| Crystal | Space group | Functional | Remark | Volume [Å³ per atom] | observed |
|---|---|---|---|---|---|
| orthorhombic SnIn3Ag2Cu2 | #25 | DFT (PBE) | - | 20.3 | - |
| monoclinic Hg3Cd3Se2STe3 | #8 | DFT (PBE) | - | 33.0 | - |
| 2H-molybdenum(IV) telluride | #194 | rev-vdW-DF2 | - | 25.4 | volume = 24.96 Å³/atom (diffraction) |
| AlB2-type vanadium diboride | - | DFT (PBE) | - | 7.9 | volume = 7.82 Å³/atom (diffraction) |
| monoclinic ordered Ga0.5Al0.5P | #8 | GFN1-xTB (tight binding) | - | 21.9 | - |
| orthorhombic NiW4 | #69 | DFT (r2SCAN) | - | 14.9 | - |
| trigonal Co2Ir | #164 | DFT (PBE) | - | 12.4 | - |
| NaLi3F4 | Pm-3m | r2SCAN+rVV10 | - | 9.2 | - |
| half-Heusler BiCoZr | - | DFT (PBEsol) | - | 19.3 | - |
| Cd2Zn3S5 | R3m | PET-OMat-S (machine-learned potential) | - | 22.5 | - |
| CuAu-ordered Al0.5Ga0.5As | #115 | DFT (PBE) | - | 23.8 | - |
| ZrTiGe2Si2 | C2 | PET-OMat-S (machine-learned potential) | - | 16.5 | - |
| 1T-platinum(IV) sulfide | #164 | rVV10 | - | 19.1 | volume = 18.26 Å³/atom (diffraction) |
| zinc-blende gallium(III) arsenide | - | PBE+D3(BJ) | - | 23.2 | volume = 22.59 Å³/atom (diffraction) |
| orthorhombic ZnBe3O4 | #38 | DFT (PBEsol) | - | 8.4 | - |
| trigonal HfLi2N2 | #164 | PW91 | - | 10.2 | - |
| V3SnO8 | Immm | CHGNet 0.3.0 (machine-learned potential) | - | 10.9 | - |
| orthorhombic Pt2CoSi6 | #71 | PW91 | - | 15.2 | - |
| rutile ruthenium oxide | - | optB88-vdW | - | 10.7 | volume = 10.45 Å³/atom (diffraction) |
| InGaAl2N4 | I-4 | PET-OMat-S (machine-learned potential) | - | 12.1 | - |
| fcc cobalt metal | - | RPBE | - | 11.3 | volume = 11.13 Å³/atom (diffraction) |
| AlGa3N4 | P3m1 | DFT (PBEsol) | - | 11.1 | - |
| orthorhombic Ca2Rb2Cs3As3 | #44 | AM05 | - | 37.9 | - |
| monoclinic ordered Si0.75Ge0.25PBr | #5 | DFT-LDA | doubtful: it relaxed to a cell whose proportions differ from the given one's by over 8% | 24.2 | - |